Compound  Space group  System  Method  Remark  Result  expt.
InGaSTe  Pmn21  +1.5% axial strain in the [100] direction  GGA-PBEsol  -  longest distance from Te to its first shell of neighbours 2.701 Å; mean transverse strain -0.594 %  -
zinc-blende LiI  F-43m  -  GGA-PBEsol  -  density 3.501 g/cm³; mean distance to the nearest neighbour 2.742 Å; lattice constant a 6.332 Å; mean distance from the Li site to its 4 nearest neighbours 2.742 Å  LiI (cubic, Fm-3m): density 4.08 g/cm³
Hf2ZrTiO8  Pm  +3% isotropic strain within the (001) plane  GGA-PBEsol  -  energy relative to the unstrained cell 10.08 meV/atom; mean in-plane stress, positive in tension 4.770 GPa  -
beta-GaN  -  -  GGA-PBE  -  volume 11.9 Å³ per atom  GaN (P63mc): volume 11.52 Å³/atom (diffraction)
Sn2Si2Ge3C  Cm  +3% biaxial strain in the (100) plane  GGA-PBEsol  -  computed band gap 0.00 eV  -
Zn3As2  Pn-3m  -  PBE+D3  -  volume 20.1 Å³ per atom  volume 19.61 Å³/atom (diffraction)
Fe2PtPd  Cmmm  -  EAM (force field)  -  volume 13.0 Å³ per atom  -
ordered ZnTe0.75S0.25  Cc  P1-type order, 42% pairs of dissimilar atoms  PW91  -  bulk modulus 48 GPa  -
HfNbSeSTe2  -  two-dimensional structure  GGA-PBEsol  doubtful  density of states within about 0.2 eV of the Fermi level 0.654 states/eV per atom  -
Nb2CuAl  Pmmm  -0.5% biaxial strain in the (001) plane  r²SCAN  -  density of states within about 0.2 eV of the Fermi level 0.559 states/eV per atom; energy relative to the unstrained cell 0.646 meV/atom; mean in-plane stress, positive in tension -1.381 GPa  -
Cd2AsCl  P3m1  +1.2% isotropic strain within the (0001) plane  PET-OMAD-S+D3(BJ) (machine-learned potential)  doubtful: it relaxed to a cell whose proportions differ from the given one's by over 8%  lowest optical phonon at the zone centre (negative if imaginary) 19.86 cm⁻¹  -
ScMnO3  R-3c  -  r²SCAN  doubtful: it includes the strain energy of another functional's geometry  formation energy -2.81 eV per atom  -
rocksalt CaS  -  +2% axial strain along [001] at fixed cross-section  GGA-PBE  -  mean distance to the nearest neighbour 2.858 Å; shortest distance from S to its first shell of neighbours 2.858 Å; longest distance from S to its first shell of neighbours 2.915 Å  -
Nb6Fe7 mu phase  -  +2% isotropic strain within the (0001) plane  GGA-PBE  -  magnetic moment 0.68 μB per atom  -
WNBr  P-6m2  -  rVV10  -  formation energy 0.21 eV per atom  -
Cr3MnGaIn  P4mm  -  PET-OMat-S (machine-learned potential)  -  shear modulus (Hill average) 74.71 GPa; Young's modulus (Hill average) 188.3 GPa; elastic constant C11 244.1 GPa; elastic constant C12 94.21 GPa; elastic constant C13 98.61 GPa; elastic constant C33 145.0 GPa  -